Experiment gives Ba2TiO4 (P21/c) a formation enthalpy of -2243 kJ/mol. We ran r²SCAN+D3(BJ)-ATM on monoclinic barium orthotitanate (remark: doubtful: it includes the strain energy of another functional's geometry) and found that its formation energy is -3.3 eV per atom.